Computed values

| crystal | symmetry | case | experiment | theory | remark | result |
|---|---|---|---|---|---|---|
| trigonal Ga3Al3As5N | P31m | - | - | PET-OMAD-S (machine-learned potential) | - | S-wave velocity of the polycrystalline material 2.987 km/s; Debye temperature (elastic) 364.1 K |
| monoclinic ordered HgS0.5Se0.5 | Cm | (010) slab, 6.4 Å thick | - | DFT-PBEsol | - | conduction band minimum below the vacuum level 4.5 eV |
| ε-InSe | - | - | band gap 1.31 eV (4 K, near-band-edge photoluminescence peak) | DFT (LDA) | doubtful: the gap is so narrow that the bands may be crossed or inverted | calculated band gap Eg 0.1 eV |
| monoclinic ordered Ga1.5Al0.5S3 | Cm | neutral Ga vacancy (site 3 of 3), 30-site supercell | - | DFT-PBE | - | calculated widest gap in the density of states around EF 0.783 eV; calculated energy gap between occupied and unoccupied states 0.062 eV |
| ZrSi2 | Fddd | neutral Zr vacancy, 36-atom cell, Si-rich | - | DFT-PBE | - | formation energy 2.8 eV |
| rhombohedral Cd5S2SeTe2 | R3m | - | - | SevenNet-l3i5 (machine-learned potential) | without LO-TO splitting | maximum zone-center phonon frequency (no LO-TO splitting) 253 cm⁻¹ |
| orthorhombic Ag2S | Cmcm | (100) slab, 9.2 Å thick | Ag2S (P21/c): electron affinity 3.66 eV | DFT-PBE | - | conduction band minimum below the vacuum level 3.9 eV |
| VReSe4 | - | sheet | - | DFT-PBE | - | enthalpy of formation -0.6 eV per atom |
| rhombohedral ordered Hf0.5Zr0.5C | R-3m | (10-10) slab, 4.7 Å thick | - | DFT-PBE | doubtful: it includes the strain energy of another functional's geometry | surface energy σ 4.0 J m-2 |
| monoclinic In2AlGaP4 | Cm | (010) slab, 4.0 Å thick | - | DFT-r2SCAN | - | mean nearest-neighbour distance 2.344 Å; slab thickness between the outermost nuclei 2.676 Å; smallest interatomic separation 2.282 Å |
| rhombohedral AlSb | R-3m | ultrathin sheet, 2-layer | - | PBE+D3(BJ) | - | average DOS within approximately ±0.2 eV of the Fermi level 0.455 states/eV per atom |
| rhombohedral ordered In0.5Ga0.5Se | R3m | ultrathin sheet, 1L | - | PBE+D3(BJ) | - | cleaving energy 0.3 J m-2 |
| CdHgZnS3 | P3m1 | neutral S vacancy (next to 3 Cd and 1 Hg), under +2% of biaxial strain in the (0001) plane (on the ordered crystal's own axes), 24-atom cell, from the pure elements | - | DFT-PBEsol | - | formation energy 2.7 eV |
| wurtzite BN | - | (11-20) slab, 6.4 Å thick | bulk BN (hexagonal, P63/mmc): band gap 6.4 eV (approximate) | DFT-HSE06 | - | calculated band gap Eg 5.0 eV |
| CuPt-ordered Ga0.5Al0.5As | - | neutral As vacancy (next to 1 Al and 3 Ga), 28-atom supercell, referenced to the pure elements | - | DFT (LDA) | doubtful: it includes the strain energy of another functional's geometry | formation energy 3.8 eV |
| L10 CuNi | - | - | - | DFT-PBEsol | - | bulk modulus K 200 GPa |
| ZrTiTe2Se2 | - | ultrathin sheet | - | DFT-PBEsol | - | work function φ 5.0 eV |
| trigonal MoN | P3m1 | neutral O at an interstitial site, supercell size: 36 atoms, chemical potential limit: N-rich | - | r2SCAN+rVV10 | doubtful: it includes the strain energy of another functional's geometry | formation energy 1.5 eV |
| tetragonal SnSi2 | I-4m2 | - | - | HSE06@PBE | - | calculated band gap Eg 0.8 eV |
| calcite-type GaBO3 | - | substitutional Zn on the B site, substitution level 1/8 | - | DFT-PBEsol | - | total spin moment ms of the cell 1 μB; maximum local spin moment 0.176 μB |
| tetragonal LiOH | P4/nmm | ultrathin sheet, 5-layer | - | PBE+D3(BJ) | - | ionization potential 4.9 eV |
| monoclinic ordered HfS0.5Se1.5 | Pm | ultrathin sheet, 2-layer | - | r2SCAN+D3(BJ) | doubtful | conduction band minimum below the vacuum level 5.0 eV |
| RbKLa2Te4 | C2/m | (010) surface, 7.1 Å film | - | vdW-DF-cx | - | ionization potential 3.9 eV |
| trigonal TiSnSe4 | P-3m1 | neutral H at an interstitial site, 24-atom supercell, referenced to the pure elements | - | SevenNet-l3i5 (machine-learned potential) | doubtful: it includes the strain energy of another functional's geometry | formation energy 0.9 eV |